{"compound": "Ba4SiGeO4Se4", "space_group": "Pm", "method": "DFT-PBEsol", "compression modulus [GPa]": 43}
{"compound": "BaHgPH", "space_group": "P4/nmm, tetragonal", "method": "DFT-PBEsol", "compression modulus [GPa]": 43}
{"compound": "FrCu3S2", "space_group": "P-3m1, trigonal", "method": "PET-MAD-S 1.6 (machine-learned potential)", "remark": "doubtful: it relaxed to a cell whose proportions differ from the given one's by over 8%", "compression modulus [GPa]": 12}
{"compound": "Ge3Ga3Sb3SeS2", "space_group": "P31m", "method": "SevenNet-0+D3(BJ) (machine-learned potential)", "compression modulus [GPa]": 48}
{"compound": "Mg4Te3S", "space_group": "Cm, monoclinic", "method": "DFT-PBEsol", "compression modulus [GPa]": 39}
{"compound": "BeCu2GeTe4", "space_group": "I-42m, tetragonal", "method": "DFT-PBEsol", "compression modulus [GPa]": 58}
{"compound": "Zr4PdPt3Ge4", "space_group": "P-43m, cubic", "method": "PET-MAD-S 1.6 (machine-learned potential)", "compression modulus [GPa]": 142}
{"compound": "B2 YZn", "space_group": "Pm-3m, cubic", "method": "PET-OMAD-S (machine-learned potential)", "compression modulus [GPa]": 59, "experimental value": "bulk modulus 64.2 GPa (single crystal, from single-crystal elastic constants)"}
{"compound": "LaRu2Si2N", "space_group": "I4/mmm, tetragonal", "method": "DFT-PBEsol", "compression modulus [GPa]": 183}
{"compound": "Pt2Ag3", "space_group": "R-3m, rhombohedral", "method": "EAM (force field)", "compression modulus [GPa]": 159}
{"compound": "Mo3CP2", "space_group": "R32", "method": "PET-OMAD-S (machine-learned potential)", "compression modulus [GPa]": 255}
{"compound": "Rh4Ni", "space_group": "I4/m, tetragonal", "method": "MACE-MPA-0 (machine-learned potential)", "compression modulus [GPa]": 266}
{"compound": "HfGaAl2", "space_group": "P4/mmm, tetragonal", "method": "DFT-HSE06", "compression modulus [GPa]": 105}
{"compound": "LaSi4Ge", "space_group": "Cm, monoclinic", "method": "DFT-PBEsol", "compression modulus [GPa]": 87}
{"compound": "potassium yttrium tetrafluoride", "space_group": "P4/mmm, tetragonal", "method": "DFT (LDA)", "compression modulus [GPa]": 80}
{"compound": "Rh5PtAu2Zn4", "space_group": "I4/mmm, tetragonal", "method": "PET-OMAD-S (machine-learned potential)", "compression modulus [GPa]": 196}
{"compound": "Ag2Sb", "space_group": "C2/c, monoclinic", "method": "DFT-PBEsol", "compression modulus [GPa]": 91}
{"compound": "AgInSn", "space_group": "Amm2, orthorhombic", "method": "PET-OMat-S (machine-learned potential)", "remark": "doubtful: it relaxed to a cell whose proportions differ from the given one's by over 8%", "compression modulus [GPa]": 46}
{"compound": "Cs2Sb2STe3", "space_group": "P1, triclinic", "method": "PET-MAD-S 1.6 (machine-learned potential)", "compression modulus [GPa]": 10}
{"compound": "Fr2PI3Br2", "space_group": "Cm, monoclinic", "method": "DFT-PBEsol", "compression modulus [GPa]": 9}
{"compound": "BaSr3S4", "space_group": "P4/mmm, tetragonal", "method": "DFT-PBEsol", "compression modulus [GPa]": 51}
{"compound": "Nb2Co3Rh3", "space_group": "Fmmm, orthorhombic", "method": "DFT-PBEsol", "compression modulus [GPa]": 270}
{"compound": "Mg2ScNi3", "space_group": "P4/mmm, tetragonal", "method": "MACE-MPA-0 (machine-learned potential)", "compression modulus [GPa]": 89}
{"compound": "HfPdGe", "space_group": "P63mc", "method": "DFT-PBEsol", "compression modulus [GPa]": 152}